Computed values

- Mo3As (Pm-3n, no. 223): r2SCAN bulk resistivity at room temperature 23 μΩ-cm
- ScNiAl2 (Cmcm, no. 63): PBEsol formation energy from the elements -0.7 eV per atom
- TaNb3As2P2 (Cm, no. 8), ε_biax = -1.2% in the (001) plane: MACE-MPA-0 (machine-learned potential) strain energy per atom 5.292 meV atom⁻¹, mean in-plane normal stress in the tension-positive convention -4.347 GPa
- TaTiN2 (Pmc21): r2SCAN mean atomic volume 12 Å³ per atom
- stibnite-type Bi2S3, ε_biax = +1.5% in the (100) plane: MACE-MPA-0+D3(BJ) (machine-learned potential) mean atomic volume 25 Å³ per atom; vs experiment: unstrained Bi2S3 (Pnma): volume 25.35 Å³/atom (diffraction)
- AgScSnO4 (I-4, no. 82): WC effective mass of electrons 0.57 mₑ
- rhombohedral Sb2Te3 (R-3m, no. 166), +1.6% uniaxial deformation along [1-100]: LDA mean atomic volume 32 Å³ per atom; vs experiment: unstrained Sb2Te3 (R-3m): volume 31.24 Å³/atom (diffraction)
- Hf2Rh2AsP (P-4m2, no. 115): DD-RSH-CAM theoretical min. direct gap 1.174 eV
- MgTe (R3m, no. 160), 1.5 GPa: PET-OMat-S (machine-learned potential) κ_l,avg (300 K) 7.147 W/m·K, lattice thermal conductivity κ_⊥ (normal to c) at 300 K 7.165 W/m·K, lattice thermal conductivity in the c direction at 300 K 7.111 W/m·K, average lattice thermal conductivity of the isotopically pure crystal at 300 K 7.345 W/m·K
- Pb2AlTaO6 (Fm-3m): r2SCAN effective mass of electrons 0.28 mₑ
- TaRhPtPd (I-4m2, no. 119): PBEsol elastic stiffness constant C13 221.0 GPa, elastic stiffness constant C33 399.9 GPa, elastic stiffness constant C44 154.2 GPa, ħω_p (directional average) 4.677 eV, in-plane Drude plasma frequency 4.419 eV, c-axis Drude plasma frequency 5.155 eV
- TaAu5 (Cmmm, no. 65): PBEsol D(E) averaged from about 0.2 eV below to about 0.2 eV above E_F 0.729 states/eV per atom, Hill shear modulus 35.61 GPa, polycrystalline Young's modulus (Hill) 100.4 GPa, Poisson's ratio (Voigt–Reuss–Hill average) 0.409, polycrystalline P-wave velocity 3.510 km/s, speed of sound (shear waves, polycrystal) 1.374 km/s
- In2Al3P4As (Imm2, no. 44): LDA (remark: doubtful: it includes the strain energy of another functional's geometry) formation energy from the elements -0.4 eV per atom
- Ti3In (I4/mmm): PBEsol lowest Γ-point phonon frequency excluding acoustic modes (imaginary reported as negative) 136.7 cm⁻¹
- Ga3AlN3As (Pm, no. 6), keeping the In3AlN3As lattice: HSE06 theoretical band gap 0.0 eV
- RbHI2 (I4/mcm, no. 140): BEEF-vdW formation energy from the elements -0.9 eV per atom
- NbRhNi (P63/mmc, no. 194): RPA@r2SCAN (remark: doubtful: it includes the strain energy of another functional's geometry) formation energy from the elements -0.3 eV per atom
- CoSn2 (I4/mcm, no. 140), -1.5% uniaxial deformation along [110]: HSE06 D(E) averaged from about 0.2 eV below to about 0.2 eV above E_F 0.317 states/eV per atom, strain energy per atom 2.642 meV atom⁻¹, uniaxial stress σ (positive in tension) -3.111 GPa
- Li3RhO4 (Cmmm, no. 65), ε_biax = +1% in the (010) plane: PET-OMat-S (machine-learned potential) mean atomic volume 9 Å³ per atom
- B1 ZnO: SevenNet-0 (machine-learned potential) mean atomic volume 10 Å³ per atom; vs experiment: ZnO (P63mc): volume 11.90 Å³/atom (298 K, diffraction)
- Ti2NbCuAl4 (Pmmm, no. 47): SevenNet-0 (machine-learned potential) mean atomic volume 16 Å³ per atom
- half-Heusler LiZnAs (F-43m): PBEsol formation energy from the elements -0.5 eV per atom
- CaPbMo2O8 (I-4, no. 82): r2SCAN (remark: doubtful: it includes the strain energy of another functional's geometry) formation energy from the elements -2.4 eV per atom
- RuNiGaAl (Pmmm, no. 47): HSE06 (remark: without LO-TO splitting) highest Γ-point phonon frequency 370 cm⁻¹
- SrRhO6I (P312, no. 149): PBEsol bulk modulus B 102 GPa
- Cu2InAlTe4 (I-42m, no. 121): HSE06 theoretical min. direct gap 1.154 eV
- VRu2Si (Fm-3m), at 5 GPa: r2SCAN (remark: not the ground state) lowest Γ-point phonon frequency excluding acoustic modes (imaginary reported as negative) 266.4 cm⁻¹
- ScAlN2 (I41/amd, no. 141), 12 GPa: r2SCAN theoretical band gap 1.3 eV
- Te (P3121, no. 152), shear strain of +3% between the [0001] and [1-100] directions: HSE06 mean NN distance 2.793 Å, shortest Te nearest-neighbour distance 2.793 Å, d_max from Te to its first coordination shell 2.794 Å
- InHOS (P21/m, no. 11): r2SCAN ω_max(Γ) of the simulation cell 3433 cm⁻¹
- HgCP2 (P21/c, no. 14): rVV10 bulk modulus B 16 GPa
- Cs2Ba2AsSb (P4mm, no. 99): r2SCAN formation energy from the elements -1.0 eV per atom